Simulation summary

| formula | space group | case | method | remark | result | observed |
|---|---|---|---|---|---|---|
| YSc2InAs | P4/mmm | - | DFT-HSE06 | - | density of states within about 0.2 eV of the Fermi energy 0.386 states/eV per atom | - |
| C2HgN2O2 | Cmce | - | HSE06+D3(BJ) | - | computed lowest direct bandgap 5.035 eV | optical gap 4.4 eV (optical measurement) |
| Fe2PtAu3Ir2 | Pmmm | biaxial ε∥ = -1.6%, (010) plane | MACE-MPA-0 (machine-learned potential) | - | E_strained − E_unstrained 5.667 meV/atom; average in-plane stress (tensile positive) -3.863 GPa | - |
| La4Al3Ga | C2/m | - | DFT-HSE06 | - | bulk elastic modulus 55 GPa | - |
| KLi3S2 | R-3m | - | MACE-MPA-0 (machine-learned potential) | - | volume per atom 18.9 Å3/atom | - |
| Ru3Co2 | I4/mmm | - | DFT-r2SCAN | doubtful: it relaxed to a cell whose proportions differ from the given one's by over 8% | magnetic moment 1.04 Bohr magnetons per atom | - |
| CsHg2AlTe4 | I222 | - | PET-OMat-S (machine-learned potential) | without LO-TO splitting | highest phonon wavenumber at q = 0 (without LO–TO splitting) 298 cm⁻¹ | - |
| TiWCo4Ag2 | P-4m2 | - | DFT-PBEsol | - | volume per atom 12.8 Å3/atom | - |
| BiSeI (bismuth selenide iodide) | P21/m | - | HSE06+D3(BJ) | - | computed energy band gap 1.90 eV | BiSeI (Pnma): band gap 1.29 eV (powder, diffuse reflectance) |
| FeCuO3 | R-3 | - | optPBE-vdW | - | highest spin magnetic moment among all atomic sites 1.857 μ_B | - |
| Mg2CoSn | P63/mmc | - | WC | doubtful: it includes the strain energy of another functional's geometry | formation enthalpy -0.10 eV per atom | - |
| TiCo5 | F-43m | - | DFT-r2SCAN | doubtful | bulk elastic modulus 178 GPa | - |
| CrTi5ZrN7 | R3m | - | PBEsol+DMFT | - | largest long-lived d-shell local moment in the paramagnetic state 1.935 μ_B; largest instantaneous d-shell magnetic moment 2.453 μ_B | - |
| Cs2AgCuBr6 | I4/mmm | +3% biaxial strain in the (001) plane | PET-MAD-S 1.6+D3(BJ) (machine-learned potential) | - | volume per atom 32.3 Å3/atom | - |
| SrCaMgH6 | P3m1 | - | DFT-r2SCAN | - | harmonic mean of the directional hole effective masses 0.490 m_0; G_Hill 39.34 GPa; Young's modulus E in the Hill approximation 93.39 GPa; single-crystal elastic constant C11 102.1 GPa; single-crystal elastic constant C12 17.57 GPa | - |
| RbSbSeTe | R3m | - | PET-OMAD-S (machine-learned potential) | - | formation enthalpy -0.58 eV per atom | - |
| In3Ga4P3Sb4 | R3m | +0.75% uniaxial strain along [0001] | DFT-PBEsol | - | volume per atom 27.4 Å3/atom | - |
| C4H12I4N2 | P-1 | - | r2SCAN+D3(BJ) | - | computed lowest direct bandgap 2.037 eV | - |
| Sc4SnBiTe2 | P2/m | - | DFT-PBEsol | - | density of states within about 0.2 eV of the Fermi energy 0.358 states/eV per atom | - |
| Al2B4NAs5 | Cm | - | TASK | - | computed lowest direct bandgap 0.836 eV | - |
| Cu8AgAu | P2/m | at the lattice parameters of Pt8AgAu | DFT-r2SCAN | - | mean distance to the closest neighbouring atom 2.639 Å; average nearest-neighbor distance at the 12-coordinate Cu site 2.770 Å | - |
| C2CdN2Se2 | P21/c | - | vdW-DF3-opt2 | - | volume per atom 20.1 Å3/atom | - |
| Mg4SiGe3P2As6 | P1 | [001] axis strained uniaxially by +1.5% | DFT-HSE06 | - | computed energy band gap 1.84 eV | - |
| Ca6Mg2CN | P4/mmm | - | DFT (LDA) | - | density of states within about 0.2 eV of the Fermi energy 0.897 states/eV per atom | - |